According to MS2, CoCO3 [R-3c] has an isotropic modulus of rigidity of 59.9 GPa, an isotropic Young's modulus of 156 GPa, an isotropic Poisson ratio ν of 0.302, a C11 of 261 GPa, a C12 of 112 GPa and a C13 of 81.5 GPa. At the LAK level, TlAgTe2 [I-4m2] shows a cell volume per atom of 33 Å³/atom. Experiment gives it a volume of 29.23 Å³/atom (diffraction). At the BLYP level, BaCuSF [P4/nmm] shows a lattice constant a of 4.217 Å and a c lattice constant of 9.274 Å. In the lab, it shows a = 4.123, c = 9.033 Å. According to r2SCANh, rhombohedral B4C [R-3m] has a cell volume per atom of 7 Å³/atom. According to PBE0, alpha-IrLi2O3 has a compression modulus of 101 GPa. As measured, it has a bulk modulus of 106 GPa (single crystal, synchrotron single-crystal XRD to 3.8 GPa). According to LC-ωPBE, HgBaSe2 [Pmc21] (geometry: r2SCAN-rVV10) has a calculated electronic band gap of 5.8 eV. As measured, it has a band gap of 1.56 eV (optical diffuse reflectance spectroscopy). According to optB88-vdW, Ba5B3O9F [Pnma] has a calculated minimum direct band gap of 4.13 eV. Experimentally, it has an optical gap of 5.42 eV (orthorhombic, Sr5(BO3)3F type, single crystal, 80 K, optical absorption). At the vdW-DF-cx level, B2 ZnCu shows a C33 of 139 GPa, a C44 of 92.5 GPa and a C66 of 92.5 GPa. In experiments on it, the C44 is 82.2 GPa (beta-brass, single crystal, 298 K, ultrasonic pulsing). At the r2SCAN+rVV10, corrected for spin-orbit coupling level, SnPtHf [F-43m] shows an E_form of -1.1 eV/atom. At the HSE06 hybrid DFT level, rutile MgF2 [P42/mnm] shows a calculated electronic band gap of 9.4 eV. When MgF2 (P42/mnm) is measured, the optical gap is 11.8 eV (single crystal, approximate one-photon absorption edge). At the r2SCAN+rVV10 level, spinel Sn3N4 shows a lattice constant a of 9.016 Å. Measurements on it find a = 9.037 Å (powder, neutron diffraction). According to r2SCAN+D4, antifluorite Be2B has an isotropic modulus of rigidity of 121 GPa, an isotropic Young's modulus of 287 GPa, an isotropic Poisson ratio ν of 0.182, a C11 of 274 GPa, a C12 of 87.9 GPa and a C13 of 87.9 GPa. Measurements on it find a shear modulus of 123 GPa (ceramic, ultrasonic velocity). At the B3LYP level, weissbergite (TlSbS2) [P-1] (remark: it relaxed far from the starting structure; of the electrons alone, at long wavelengths) shows an optical refractive index of 2.40 and a birefringence of 0.569. According to HSE06 hybrid DFT, cubic TiSrO3 [Pm-3m] has a calculated minimum direct band gap of 3.73 eV. Experiment gives it a smallest direct gap of 3.85 eV (spectroscopic ellipsometry at room temperature). According to vdW-DF-cx, K2Sn2S5 [C2/c] has a lattice constant a of 11.040 Å, a unit-cell parameter b of 7.752 Å, a c lattice constant of 11.597 Å and a ∠(a, c) of 108.02 deg. At the vdW-DF2 level, InTi2C MAX phase shows a compression modulus of 109 GPa. Experimentally, it has a bulk modulus of 148 GPa (211 MAX phase, hexagonal, powder, 300 K, high-pressure synchrotron XRD in DAC). According to B3LYP, PbFCl-type BiOBr (remark: it relaxed far from the starting structure) has a cell volume per atom of 31 Å³/atom. As measured, it has a volume of 20.64 Å³/atom (diffraction). According to r2SCAN+D4, cubic TiBr4 has a lattice constant a of 11.231 Å. Experimentally, it has a = 11.27 Å (D1_1 (SnI4 type), diffraction). According to an optimally tuned hybrid with spin-orbit coupling, Bi4Ge3O12 [I-43d] (on the r2SCAN structure) has a calculated minimum direct band gap of 5.17 eV. In experiments on it, the band gap is 4.1 eV (eulytite, 298 K, approximate). According to LAK, HoIr [Pm-3m] has a cell volume per atom of 20 Å³/atom. When HoIr (Pm-3m) is measured, the volume is 19.36 Å³/atom (diffraction). According to revPBE, ThRh3 [Pm-3m] has a lattice constant a of 4.146 Å. Experiment gives ThRh3 (Pm-3m) a = 4.11 Å (AuCu3 type, polycrystal, 298 K, about 2% off stoichiometry, Rh-poor, X-ray powder diffraction). At the B3LYP level, rock salt EuTe shows a highest vibrational frequency at Γ including longitudinal-transverse optical splitting of 135 cm⁻¹ and a zone-centre longitudinal optic mode frequency of 135 cm⁻¹. In experiments on EuTe (phase not stated), the zone-centre LO phonon is 145 cm⁻¹ (1.8 K, resonant Raman scattering). According to vdW-DF2, In2Li2GeS6 [Cc] has an E_form of -0.9 eV/atom. According to r2SCAN+rVV10, corrected for spin-orbit coupling, TaPbSe2 [P-6m2] has an E_form of -0.8 eV/atom. At the r2SCAN0 level, YNaTe4O10 [P42/nbc] shows a lattice constant a of 8.942 Å and a c lattice constant of 13.318 Å. In experiments on it, a = 8.934, c = 13.485 Å (298 K, diffraction). At the BLYP level, NiBaF4 [Cmc21] shows a spin magnetic moment μ_S on the nickel atom of 1.59 Bohr magnetons. Measurements on NiBaF4 (Cmc21) find an ordered moment of 1.96 μB (orthorhombic, for Ni, 4.2 K). At the PBE+D3 level, alpha-GaF3 shows a cell volume per atom of 12 Å³/atom. Experimentally, GaF3 (R-3c) has a volume of 11.77 Å³/atom (293 K, diffraction). According to HSE06 hybrid DFT, T′-CuNd2O4 [I4/mmm] (remark: the highest polar mode's) has a frequency of the q = 0 transverse optical mode of 521 cm⁻¹. At the vdW-DF3-opt2 level, scheelite-type GdLiF4 shows a spin magnetic moment μ_S on the gadolinium atom of 6.83 Bohr magnetons. At the GGA-PBEsol level, Cu3YBa2O7 [Pmmm] shows a cell volume per atom of 13 Å³/atom. Experimentally, Cu3YBa2O7 (Pmmm) has a volume of 13.30 Å³/atom (diffraction). According to r2SCAN+rVV10 with independent particles and HSE06's gap, where absorption reaches 1 per μm, CuSO4·5H2O [P-1] (geometry: r2SCAN-rVV10) has a calculated optical band gap of 4.58 eV. According to r2SCAN0, willemite-type Zn2GeO4 has a calculated electronic band gap of 5.2 eV. In experiments on it, the band gap is 4.68 eV.